{"compound": "γ-InSe", "space_group": "R3m", "system": "Ga substituting for Se (site 2 of 2), 1 in 14", "method": "vdW-DF3-opt2", "substitution energy E_sub [eV]": 2.6}
{"compound": "tetragonal PdIr4Nb5(110) surface", "space_group": "P4/mmm, #123", "system": "d_slab = 6.0 Å", "method": "hybrid DFT (HSE06)", "remark": "doubtful: it includes the strain energy of another functional's geometry", "surface energy [J m-2]": 2.7}
{"compound": "monoclinic SnZrS4", "space_group": "C2/m, #12", "system": "two-dimensional crystal, 2 monolayers", "method": "TASK", "electron effective mass [m_e]": 0.78}
{"compound": "monoclinic ordered Hf0.5Zr0.5TaSe4", "space_group": "C2/m, #12", "method": "r²SCAN+D3(BJ)", "mean interlayer distance [Å]": 6.223}
{"compound": "tetragonal ordered Cd0.2Hg0.8Te", "space_group": "I-4, #82", "method": "DFT (r2SCAN)", "unit cell dimension a [Å]": 10.38, "unit cell dimension c [Å]": 6.589}
{"compound": "monoclinic SbSe2", "space_group": "C2/m, #12", "method": "HSE06+D3", "cell volume per atom [Å³ per atom]": 28}
{"compound": "tetragonal Co2NbMg", "space_group": "P4/mmm, #123", "method": "SevenNet-l3i5 (machine-learned potential)", "bulk modulus K [GPa]": 114}
{"compound": "orthorhombic BiFeO4", "space_group": "Cmmm, #65", "method": "HSE12", "maximum spin magnetic moment on a single atom [Bohr magnetons]": 4.270}
{"compound": "face-centered cubic cobalt metal", "method": "OFR2", "cell volume per atom [Å³ per atom]": 10, "measured": "volume = 11.13 Å³/atom (291 K, diffraction)"}
{"compound": "TaWCN", "space_group": "P-6m2", "system": "(11-20) surface, 5.8 Å film", "method": "hybrid DFT (HSE06)", "work function Φ [eV]": 4.6}
{"compound": "monoclinic AgKF5(100) surface", "space_group": "C2/m, #12", "system": "d_slab = 12.7 Å", "method": "r²SCAN+D3(BJ)", "surface energy [J m-2]": 0.2}
{"compound": "Al3C", "space_group": "R-3m", "system": "Si substituting for Al (12-fold site), 1 in 21", "method": "DFT-PBEsol", "DOS near EF (about ±0.4 eV) [states/eV per atom]": 0.229}
{"compound": "La5Pb3C", "space_group": "P63/mcm", "system": "P substituting for C, 1 in 4", "method": "MACE-MPA-0 (machine-learned potential)", "substitution energy E_sub [eV]": -2.9}
{"compound": "monoclinic Al8Fe4Zr", "space_group": "C2/m, #12", "system": "point defect Zr_Al⁰ (14-fold site), supercell size: 26 atoms, reference: pure elements", "method": "hybrid DFT (HSE06)", "remark": "doubtful: it includes the strain energy of another functional's geometry", "E_f [eV]": 0.5}
{"compound": "orthorhombic ordered Sn0.25Ge0.75Se0.75S0.25", "space_group": "Amm2, #38", "method": "PET-OMat-S (machine-learned potential)", "cell volume per atom [Å³ per atom]": 24}
{"compound": "orthorhombic Ca2HFBrCl", "space_group": "I212121, #24", "method": "rVV10", "formation energy per atom [eV/atom]": -2.5}